Task: estimate the HISS result for Ni7PtSn8 (space group P-3m1).
Answer: electronic density of states near the Fermi level (within about 0.4 eV) 0.322 states/eV per atom

Q: What does r²SCAN give for B2AsBi (space group R3m)?
A: The lattice parameter a is 3.639 Å, the lattice constant c is 35.74 Å, the density is 7.425 g/cm3, the average nearest-neighbor distance is 2.158 Å, the shortest Bi–X distance (X in the first shell) is 2.276 Å and the maximum first-shell bond length around bismuth is 2.395 Å.

Task: estimate the MS2 result for SrBiFeTiO6 (space group R3) (remark: not the ground state).
Answer: net spin moment 0.10 Bohr magnetons per atom

Q: What does r²SCAN give for Sr4Au3Sb (space group I4/mmm)?
A: The cell volume per atom is 29.2 Å^3/atom.

Q: What does MACE-MPA-0 (machine-learned potential) give for NaScTe2 (space group R-3m)?
A: The bulk modulus K is 30 GPa.

Task: estimate the HSE06+D3 result for HfS3 (space group P21/m) (+3% uniaxial strain along [100], other dimensions held).
Answer: calculated minimum direct band gap 1.956 eV, hole eff. mass (directional harmonic avg.) 0.688 m₀, E_strain 5.514 meV atom⁻¹ and uniaxial normal stress (compression negative) 2.857 GPa
In experiments on HfS3 (monoclinic ZrSe3-type, P21/m), the smallest direct gap is 2.3 eV (nanostructure, UV-vis-NIR absorption).

Task: estimate the HSE06+D3 result for CF5NS2 (space group P-1) (at 6 GPa).
Answer: calculated energy band gap 4.39 eV

Task: estimate the SevenNet-0 (machine-learned potential) result for Sn2Ge3C (space group Cm) (remark: doubtful: it relaxed to a cell whose proportions differ from the given one's by over 8%).
Answer: Debye temperature from elastic wave velocities 196.5 K

Task: estimate the r2SCAN+D3(BJ) result for ScSCl (space group R3m).
Answer: bulk modulus K 22 GPa

Task: estimate the PET-OMat-S (machine-learned potential) result for Pd6NiSn (space group P4/mmm).
Answer: lowest Γ-point phonon frequency excluding acoustic modes (imaginary reported as negative) 44.43 1/cm

Task: estimate the r2SCAN+SOC result for Zr2SnC MAX phase (space group P63/mmc).
Answer: electronic density of states near the Fermi level (within about 0.2 eV) 0.384 states/eV per atom

Task: estimate the HSE06 result for NbW2Pt2Al4 (space group C222) (at 4 GPa) (remark: doubtful: the average over energy may be far from the value at the Fermi level itself, and can even change the other way).
Answer: electronic density of states near the Fermi level (within about 0.2 eV) 0.427 states/eV per atom